Simulation summary

| formula | symmetry | system | functional | remark | result | experimental value |
|---|---|---|---|---|---|---|
| Rb2CuBi | Cmcm | - | LDA | doubtful: it includes the strain energy of another functional's geometry | E_f -0.2 eV/atom | - |
| SnTe | Cmc21 | - | LDA | - | volume per atom 30 A^3/atom | SnTe (Fm-3m): volume 31.11 Å³/atom (diffraction) |
| ordered LaPtI0.5Br0.5 | C2/m, no. 12 | - | PET-OMat-S+D3(BJ) (machine-learned potential) | - | E_f -1.5 eV/atom | - |
| BaMgO2 | P4/nmm, no. 129 | at 12 GPa | SCAN0 | - | computed minimum direct band gap 5.475 eV | - |
| Sn2As2Te5 | P-3m1 | - | r2SCAN+rVV10 | - | E_f -0.1 eV/atom | - |
| Au2CuSbSe4 | I-42m, no. 121 | at 0.5 GPa | r2SCAN+SOC | - | average DOS within approximately ±0.2 eV of the Fermi level 0.429 states/eV per atom | - |
| TaTiN | P4/nmm, no. 129 | - | r2SCAN | without LO-TO splitting | highest-frequency Γ mode without LO–TO splitting 526 1/cm | - |
| Zr2Fe2Al | C2/m, no. 12 | - | HSE06 | - | computed bandgap energy 0.0 eV | - |
| Hg3BiClI2 | Pm, no. 6 | - | r2SCAN | - | lowest zone-centre optic mode frequency (negative when imaginary) -30.26 1/cm | - |
| ordered CsNa0.5Li0.5Se | P-4m2, no. 115 | - | WC | - | lowest zone-centre optic mode frequency (negative when imaginary) 51.25 1/cm | - |
| ordered SrPtSi2.5Ge0.5 | Amm2, no. 38 | - | SevenNet-l3i5 (machine-learned potential) | - | modulus of rigidity (Hill average) 26.90 GPa; VRH Young's modulus 73.46 GPa; highest zone-center phonon frequency of the computed cell 387.8 1/cm; ΔH_mix relative to SrPtGe3 (I4mm) and SrPtSi3 (I4mm) -10.96 meV atom⁻¹; polycrystalline Poisson's ratio ν (Hill average) 0.366; longitudinal sound velocity v_l (polycrystalline) 4.350 km/s | - |
| B2NAs | P-4m2, no. 115 | at 5 GPa | PBEsol | - | volume per atom 9 A^3/atom | - |
| As2O3 | Pnma, no. 62 | - | PBEsol+D3(BJ) | - | computed bandgap energy 2.1 eV | As2O3 (phase not stated): band gap 4.0 eV (approximate value) |
| NaGeP | R3m | - | WC | doubtful: it includes the strain energy of another functional's geometry | E_f -0.3 eV/atom | - |
| ZrAuHg4 | P6/mmm, no. 191 | - | SevenNet-l3i5 (machine-learned potential) | without LO-TO splitting | highest-frequency Γ mode without LO–TO splitting 113 1/cm | - |
| InGa3SbAs3 | Amm2 | - | PBEsol | without LO-TO splitting | highest-frequency Γ mode without LO–TO splitting 248 1/cm | - |
| Zr3W2 | I4/mmm, no. 139 | - | r2SCAN-L | - | E_f 0.2 eV/atom | - |
| Zn2SnSiAs4 | I-42m | at 0.5 GPa | r2SCAN+SOC | - | volume per atom 23 A^3/atom | - |
| Ca2CoNiIn4 | Amm2 | - | PBEsol | - | E_f -0.3 eV/atom | - |
| ordered CdS0.5Se0.25Te0.25 | R3m, no. 160 | - | r2SCAN | - | lattice parameter along the a axis 4.317 angstrom; cell parameter along the c axis 42.41 angstrom; density 5.242 g/cm^3; average nearest-neighbor distance 2.605 angstrom; shortest Cd–neighbor distance in the first coordination shell 2.534 angstrom; longest Cd bond length in the first coordination shell 2.823 angstrom | - |
| K2ThBr6 | P-31m | - | MS-B86bl | doubtful | m_h* (harmonic average over directions) 2.576 m_0 | - |
| NaNbS2 | P-6m2, no. 187 | - | HSE06 | - | computed minimum direct band gap 1.823 eV | - |
| Sr2Mg5Ga3 | Amm2, no. 38 | - | PBEsol | - | E_f -0.2 eV/atom | - |
| Zr3AlC | Pm-3m, no. 221 | with the lattice vectors of Ti3AlC | N12 | - | lowest zone-centre optic mode frequency (negative when imaginary) 251.0 1/cm | - |
| Li2LaScTe4 | P2/m, no. 10 | with the lattice vectors of Li2LaYTe4 | r2SCAN | without LO-TO splitting | highest-frequency Γ mode without LO–TO splitting 232 1/cm | - |
| SrCaZnGa | Amm2, no. 38 | - | r2SCAN | - | density 3.843 g/cm^3; average nearest-neighbor distance 2.934 angstrom; lattice parameter along the a axis 4.555 angstrom; cell parameter along the b axis 4.130 angstrom; cell parameter along the c axis 12.07 angstrom; average of the 2 shortest interatomic distances from the Zn site 2.678 angstrom | - |
| gamma-Ni2SiO4 | - | - | AM05+SOC | - | maximum local spin moment 1.537 Bohr magnetons; maximum absolute m_orb over all atomic sites 0.162 Bohr magnetons | Ni2SiO4 (Pnma): ordered moment 2.08 μB (for Ni, 2 K, neutron powder diffraction) |
| CsSnBr3 | I4/mcm, no. 140 | - | r2SCAN | - | volume per atom 39 A^3/atom | - |
| InAl2NSb2 | Cm | - | rev-vdW-DF2 | doubtful: it includes the strain energy of another functional's geometry | E_f -0.3 eV/atom | - |
| NbNi2Cu | P4/mmm, no. 123 | - | HISS | - | volume per atom 13 A^3/atom | - |
| MgPt2Ni | Cmmm, no. 65 | - | PBEsol | - | incompressibility 189 GPa | - |
| ScCoPtAg | Pmmm | - | PBEsol | - | magnetization M 0.2 μB per atom | - |